Calculated properties

Crystal & Space group & System & Functional & Remark & Atomic volume [Å³ per atom] & measured \\
\hline
Cd3 Ni4 Ti1 & I4/mmm, No. 139 & - & BEEF-vdW & - & 15.1 & - \\
Au7 Ca2 Lu1 P3 & I$\bar{4}$m2, No. 119 & - & SG4 & - & 19.2 & - \\
C$_{18}$H$_{12}$N$_4$ & P$\bar{1}$, No. 2 & under 0.5 GPa pressure & r2SCAN+rVV10 & - & 10.0 & C18H12N4 (P-1) at ambient pressure: volume 11.19 Å³/atom (295 K, diffraction) \\
AgZn5 & P-62m & - & HSE06 hybrid DFT & - & 15.2 & - \\
SrCaPd2O6 & Amm2 & -1.6% uniaxial strain along [010] & r2SCAN meta-GGA & - & 11.7 & - \\
Ca2 In1 O6 W1 & Fm$\bar{3}$m, No. 225 & under 4 GPa pressure & MACE-MPA-0 (machine-learned potential) & - & 13.3 & - \\
La2 Sb1 Se1 & Imma, No. 74 & - & DFT (PBEsol) & - & 30.5 & - \\
C40 NbSi$_2$ & - & - & PET-OMat-S (machine-learned potential) & - & 14.8 & volume 14.60 Å³/atom (diffraction) \\
Co1 Cr3 & Pm$\bar{3}$n, No. 223 & -0.8% uniaxial strain parallel to [001] & r2SCAN meta-GGA & doubtful & 11.1 & - \\
Cd2 Cl1 P1 & R3m, No. 160 & - & PET-OMAD-S (machine-learned potential) & - & 27.3 & - \\
C18H12P4 & P-1 & - & r2SCAN+D3(BJ) & - & 12.6 & - \\
C1 Li1 Ru3 & Pm$\bar{3}$m, No. 221 & - & r2SCAN meta-GGA & - & 12.7 & - \\
cubic KNbO$_3$ & - & under 16 GPa pressure & PET-MAD-S 1.6+D3(BJ) (machine-learned potential) & - & 11.7 & KNbO3 (P4mm) at ambient pressure: volume 12.98 Å³/atom (diffraction) \\
body-centered cubic Nb & - & - & GFN1-xTB (tight binding) & - & 19.1 & volume 18.07 Å³/atom (diffraction) \\
HfTi3Se8 & C2/m & - & PET-MAD-S 1.6 (machine-learned potential) & - & 22.8 & - \\
Co1 Sc1 Si2 Ta1 & C2/m, No. 12 & under 2 GPa pressure & DFT (PBEsol) & - & 14.3 & - \\